Crystal; Symmetry; Case; Method; Remark; Mean atomic volume [Å^3/atom]; lab value
zinc-blende AlAs; F-43m; -3% uniaxial strain along [110]; LAK; -; 23.1; unstrained AlAs (F-43m): volume 22.67 Å³/atom (diffraction)
phenacite-type Ge₃N₄; -; 15 GPa; optB88-vdW; -; 11.8; -
PdZr₂; I4/mcm; -; BEEF-vdW; -; 20.5; PdZr2 (I4/mmm): volume 19.87 Å³/atom (diffraction)
CsRb₂TeF; P4/mmm; -; SevenNet-l3i5 (machine-learned potential); -; 36.9; -
Sb₂SiO₅; Cmc2₁; -; DFT-r2SCAN; doubtful: it relaxed to a cell whose proportions differ from the given one's by over 8%; 13.6; -
ringwoodite (Mg₂SiO₄); -; biaxially strained by -1.2% in the (001) plane; rigid-ion Morse (force field); -; 9.5; unstrained Mg2SiO4 (Fd-3m): volume 9.36 Å³/atom (diffraction)
L12 Pd₃Sn; -; -; DFT (LDA); -; 15.3; volume 15.61 Å³/atom (diffraction)
NaIrSSe; R3m; -; MS-PBEl; -; 23.3; -
YRuRhAs₂; I-4m2; -; DFT-HSE06; -; 17.0; -
CdZn3Se2Te2; Cm; +2.4% biaxial strain in the (001) plane; DFT-HSE06; -; 28.2; -
Pt₃Ag₂Cu; P-3m1; -; DFT-r2SCAN; -; 15.2; -
antiperovskite Ca₃SnO; Pm-3m; uniaxial strain ∥ [111]: -1.5%; DFT-HSE06; -; 22.2; unstrained Ca3SnO (Pm-3m): volume 22.59 Å³/atom (diffraction)
BaCa₃Pd; I4mm; -; DFT-HSE06; -; 40.9; -
Al₃P₂As; C222; -; GFN1-xTB (tight binding); -; 21.4; -
Rh₂PdSi₂; P4/mbm; -; r²SCAN+rVV10; -; 13.2; -
RbLaO₂; R-3m; -; PET-OMAD-S (machine-learned potential); -; 19.2; volume 19.82 Å³/atom (diffraction)
Ge₄STe₃; R-3m; -; DFT (LDA); -; 23.6; -
MgY₃N; Pm-3m; biaxially strained by +3% in the (001) plane; optB86b-vdW; -; 23.6; -
ZnWO₄; I4₁/a; -; DFT-HSE06; -; 11.7; ZnWO4 (P2/c): volume 11.07 Å³/atom (293 K, diffraction)
In2S; Cmcm; -; DFT-PBEsol; -; 23.9; -
AgInSe₂; R-3m; -; r²SCAN+D3(BJ); -; 22.1; AgInSe2 (I-42d): volume 27.00 Å³/atom (diffraction)
Ca2AgO6I; R3; +4.5% uniaxial strain along [1-100]; DFT-r2SCAN; doubtful: this method may have relaxed the cell to another structure than the given one; 14.1; -
NaAgNb₆O₁₆; C2; -; MACE-MPA-0+D3(BJ) (machine-learned potential); -; 12.6; -
PdIn₂; Fm-3m; -; DFT (LDA); -; 20.8; -
TaNbAu₈; Cmmm; -; DFT-r2SCAN; -; 17.5; -
Sc₂RuAgC; P4/mmm; -; LAK; -; 16.9; -
Sn₃S₂Se₄; P-3m1; biaxially strained by +4.5% in the (0001) plane; r²SCAN+D3(BJ); -; 26.2; -
W₂Ru₃Al; P4/mmm; -; HSE12s+SOC; -; 14.0; -
CaRhN; P42/mmc; -; HISS; -; 16.2; -
InAl₄SbAs₄; Imm2; biaxially strained by +0.5% in the (001) plane; PET-OMat-S (machine-learned potential); -; 26.1; -
WZrO4; Imm2; -; DFT-PBEsol; -; 19.8; -
Hf₂NbC₃; P-3m1; -; MS-B86bl; -; 12.0; -